DFT results

[GGA-PBEsol] trigonal Rb₂PuCl₆ (P3̄m1): volume per atom = 29.6 Å^3/atom; vs observed: Rb2PuCl6 (P63mc): volume 31.11 Å³/atom (diffraction)